Computed values

Task: estimate the hybrid DFT (HSE06) result for CdVF4 (P21/c, No. 14).
Answer: calculated minimum direct energy gap 1.43 eV

Task: estimate the hybrid DFT (HSE06) result for CsLuZnTe3 (Cmcm, No. 63).
Answer: calculated minimum direct energy gap 2.13 eV

Q: What does hybrid DFT (HSE06) give for SrZnO2 (Pnma)?
A: The calculated minimum direct energy gap is 3.85 eV.
In experiments on SrZnO2 (Pnma), the band gap is 3.95 eV (nanostructure, optical absorption edge).

Q: What does r2SCAN+U give for LiFeTiO4 (P4122)?
A: The calculated minimum direct energy gap is 2.80 eV.

Q: What does DFT (r2SCAN) give for YPaO4 (R-3m)?
A: The calculated minimum direct energy gap is 3.61 eV.

Q: What does hybrid DFT (HSE06) give for vacancy-ordered double perovskite Rb2PdBr6?
A: The calculated minimum direct energy gap is 1.28 eV.

Task: estimate the hybrid DFT (HSE06) result for Cs2GeBr2Cl2 (I4/mmm).
Answer: calculated minimum direct energy gap 1.76 eV

Task: estimate the r2SCAN+U result for MnVO3 (Cc).
Answer: calculated minimum direct energy gap 0.52 eV

Q: What does hybrid DFT (HSE06) give for Tl3TaS4 (R32, No. 155)?
A: The calculated minimum direct energy gap is 3.45 eV.
When Tl3TaS4 (I-43m) is measured, the band gap is 2.7 eV (optical absorption edge).

Q: What does hybrid DFT (HSE06) give for Bi2Ge2Te5 (P3m1)?
A: The calculated minimum direct energy gap is 0.63 eV.

Q: What does DFT (r2SCAN) give for CaCuO2 (Cmcm, No. 63)?
A: The calculated minimum direct energy gap is 1.24 eV.

Q: What does r2SCAN+rVV10 give for CdAs2 (I4122, No. 98)?
A: The calculated minimum direct energy gap is 1.14 eV.

Q: What does hybrid DFT (HSE06) give for K2MgHgCl6 (Fm-3m)?
A: The calculated minimum direct energy gap is 3.18 eV.

Task: estimate the HSEsol result for K2HgSnTe4 (I-42m).
Answer: calculated minimum direct energy gap 1.47 eV, calculated band gap in the presence of spin-orbit coupling 0.98 eV, volumetric mass density 5.63 g cm⁻³ and energy above the convex hull of competing phases -12 meV/atom

Task: estimate the hybrid DFT (HSE06) result for thorite (ThSiO4).
Answer: calculated minimum direct energy gap 7.03 eV

Q: What does hybrid DFT (HSE06) give for TlBO2 (P-6m2, No. 187)?
A: The calculated minimum direct energy gap is 3.66 eV.

Task: estimate the hybrid DFT (HSE06) result for Ba2PdO2F2 (I4/mmm, No. 139).
Answer: calculated minimum direct energy gap 1.66 eV

Task: estimate the hybrid DFT (HSE06) result for CaTm2Se4 (P2/m, No. 10) (remark: 4f levels left out).
Answer: calculated minimum direct energy gap 1.89 eV

Task: estimate the r2SCAN+rVV10 result for alpha′-NaV2O5.
Answer: calculated minimum direct energy gap 0.90 eV
As measured, it has an optical gap of 0.9 eV (single crystal, 300 K, ellipsometry).

Q: What does hybrid DFT (HSE06) give for ordered Rb0.5K1.5S (Pn-3m, No. 224)?
A: The calculated minimum direct energy gap is 3.10 eV.

Q: What does r2SCANh give for Ba2CdAs2 (Cmc21)?
A: The calculated minimum direct energy gap is 1.18 eV and the volumetric mass density is 5.44 g cm⁻³.

Q: What does hybrid DFT (HSE06) give for ScOF (I41md, No. 109)?
A: The calculated minimum direct energy gap is 6.59 eV, the volumetric mass density is 3.18 g cm⁻³ and the energy above the convex hull of competing phases is 127 meV/atom.

Task: estimate the hybrid DFT (HSE06) result for Ag2Se (Fd-3m, No. 227).
Answer: calculated minimum direct energy gap 3.41 eV
Experimentally, Ag2Se (P212121) has a band gap of 0.2 eV (polycrystal).

Q: What does r2SCAN+rVV10 give for B2C13N2 (Pc, No. 7)?
A: The calculated minimum direct energy gap is 0.21 eV.